First-principles data

We ran PET-OMAD-S (machine-learned potential) on Mg₂ZnS₃ (P6₃/mcm) and found that its average volume per atom is 18.5 A^3/atom. We ran PET-OMat-S+D3(BJ) (machine-learned potential) on MgCd₂Zn₅S₈ (P3m1) and found that its average volume per atom is 21.2 A^3/atom. We ran GGA-PBEsol on NbAgCu₄ (F4̄3m) and found that its average volume per atom is 13.1 A^3/atom. When LaGaAl₃ (I4mm) is calculated with HSE, the average volume per atom is 20.7 A^3/atom. We ran vdW-DF2 on Ba₃GeN (Pm3̄m) and found that its average volume per atom is 35.1 A^3/atom. When LiBeAs (P4/nmm) (-1.5% biaxial strain in the (100) plane) is calculated with r²SCAN+D3(BJ), the average volume per atom is 13.8 A^3/atom. As measured, unstrained LiBeAs (P4/nmm) has a volume of 14.57 Å³/atom (diffraction). We ran TM on ScAl₅N₆ (P3m1) and found that its average volume per atom is 11.0 A^3/atom. When wurtzite CdSe (P6₃mc) is calculated with DFT-LDA, the average volume per atom is 27.6 A^3/atom. When it is measured, the volume is 28.05 Å³/atom (diffraction).